r2SCAN with the gap of HSE06, with independent particles predicts that spinel Mg2GeO4 has a highest principal refractive index n_max (532 nm) of 1.76.

Boltzmann equation in r2SCAN predicts that CuGa2AsS2 [I-4m2] has a coherence fraction κC/(κP + κC) at 300 K from r2SCAN BTE calculations of 1.10 %, a max-to-min anisotropy ratio of the phonon thermal conductivity at 300 K from r²SCAN BTE calculations of 1.54, a lattice contribution to the thermal conductivity along the least conducting axis at 300 K, calculated by solving the BTE with the r²SCAN functional of 7.45 W/(m·K), a ⟨Γ/ω⟩ (phonon BTE, r2SCAN, 300 K) of 1.75 % and a directionally averaged lattice contribution to the thermal conductivity at 300 K (DFT, r2SCAN) of 10.13 W/(m·K).

PBEsol predicts that Ni3Sn4 [C2/m] has a B0 of 116 GPa.

r²SCAN gives a (10-1)-oriented ordered CuIn0.5Al0.5Se1.5S0.5 surface [P1] a γ_surf of 0.46 J m-2.

r2SCAN+U predicts that the (01-15) surface of CuFeO3 [R-3] has a γ_surf of 1.35 J m-2.

r²SCAN predicts that Ni7Cu2 [I4/mmm] has a modulus of rigidity of 94 GPa and a tensile modulus of 246 GPa.

an optimally tuned hybrid (PBE-based) predicts that Mg2HgCdTe4 [I-42m] has an optimally tuned αSR of 38.4 % and a position variance ⟨r²⟩ − ⟨r⟩² of the tuning Wannier function of 3.09 Å².

r²SCAN gives dhcp Pr [P63/mmc] a cell volume per atom of 36.6 Å³ per atom. Experiment gives it a volume of 34.56 Å³/atom (diffraction).

r²SCAN gives CaFe6Ga6 [Immm] a B0 of 110 GPa.

HSE06 gives OsAs4 [C2/m] a calculated smallest direct band-gap energy Eg,dir of 0.57 eV.

r2SCAN+rVV10 gives ZrW4O12 [I4/mmm] a net magnetic moment μ of 0.00 μ_B/atom.

r²SCAN predicts that Cd3TeS2 [Cc] has a lattice thermal conductivity along the a axis at 300 K from the Boltzmann transport equation with r2SCAN of 4.30 W/(m·K), a lattice thermal conductivity along the b axis at 300 K (BTE, r2SCAN) of 3.75 W/(m·K), a c-axis phonon thermal conductivity κph at T = 300 K (Boltzmann transport equation, r²SCAN meta-GGA) of 4.55 W/(m·K), a thermal-conductivity-weighted median phonon mean free path at 300 K from r2SCAN BTE calculations of 149.9 nm, a r2SCAN-BTE orientationally averaged lattice thermal conductivity at 300 K in the isotopically pure limit of 4.25 W/(m·K) and a four-phonon scattering fraction for heat-carrying modes at 300 K from the Boltzmann transport equation with r2SCAN of 20.1 %.

r²SCAN gives Nd5Mg2 [C2/c] an intraband plasma energy at the r2SCAN level of 1.80 eV, a line resistivity at 8 nm linewidth and 300 K (square cross-section, r2SCAN) of 431.0 micro-ohm cm, a ρph(77 K) from Ziman's formula with r2SCAN of 94.64 micro-ohm cm, a Drude relaxation time at 300 K (r2SCAN) of 3.7 fs, a phonon-limited temperature coefficient of resistivity α (r2SCAN, 300 K) of 0.339 % per K and a resistivity anisotropy ρ_max/ρ_min (r2SCAN) of 1.40.

r²SCAN predicts that HfB2O5 [P2_1/c] has a theoretical density of 6.85 g cm⁻³, an energy above the convex hull of competing phases of -24 meV per atom and a cohesive energy of 7.16 eV per atom.

Eliashberg theory (on r2SCAN's linear response, with PBEsol's spin-orbit correction) gives Zr3Os [I-42m] a Sommerfeld coefficient γ (r2SCAN, SOC-corrected where applicable) of 22.16 mJ/(mol K²), an anisotropic Eliashberg Tc (r2SCAN, with any spin-orbit correction) of 9.3 K, an EPC constant λ of 1.17, a Tc (isotropic Migdal–Eliashberg) of 9.4 K, a relative spread of the superconducting gap over the Fermi surface (r2SCAN, with any SOC correction) of 22 % and a clean-limit London penetration depth (r2SCAN, with any spin-orbit correction) of 170 nm.

HSE06 gives CuHg2AlS4 [I-4] a calculated bandgap of 1.34 eV.